Calculated properties

InSb3SeTe5 (space group Pm); HSE06+D3(BJ); formation energy per atom: -0.2 eV atom⁻¹
orthorhombic NiTe2 (space group Pnnm); r2SCAN+rVV10; mean atomic volume: 22 Å³/atom [experiment: NiTe2 (P-3m1): volume = 22.94 Å³/atom (diffraction)]
tetragonal AgInSn (space group P4/nmm); optB88-vdW (remark: doubtful: it includes the strain energy of another functional's geometry); formation energy per atom: 0.1 eV atom⁻¹
hexagonal BaKSb (space group P6_3/mmc); GGA-PBEsol; compression modulus: 24 GPa
BaCaAsF (space group P4/nmm); HSE; theoretical energy band gap: 2.1 eV
ZnCdSi2As4 (space group I-4); GGA-PBEsol (remark: doubtful); static dielectric constant κ: 16
trigonal Ag2Cd2P4Sr3 (space group P-3m1); HSE; minimum optical phonon frequency ω_min at the Γ point (imaginary modes negative): 48.35 1/cm
tetragonal Al5Cu4Pt (space group P4/mmm); EAM (force field) (remark: doubtful: it relaxed to a cell whose proportions differ from the given one's by over 8%); elastic modulus C11: 61.95 GPa; elastic modulus C12: 94.90 GPa; elastic modulus C13: 86.34 GPa; elastic modulus C33: 174.9 GPa; elastic modulus C44: 41.06 GPa
hexagonal NSc (space group P-6m2); WC; mean atomic volume: 12 Å³/atom [experiment: NSc (Fm-3m): volume = 10.94 Å³/atom (diffraction)]
MgRh2NiC (space group P4/mmm), -1.6% biaxial strain in the (110) plane; r²SCAN; lattice strain Δd/d_0 of the (110) planes: 1.368 %
tetragonal LiLuS2 (space group I4_1/amd); GGA-PBEsol; minimum optical phonon frequency ω_min at the Γ point (imaginary modes negative): 76.70 1/cm; ⟨ε_∞⟩: 6.522; zero-frequency electronic refractive index (directional average): 2.554
tetragonal As4BeGe2Mg (space group I-4); rVV10; electron band mass: 0.19 m_0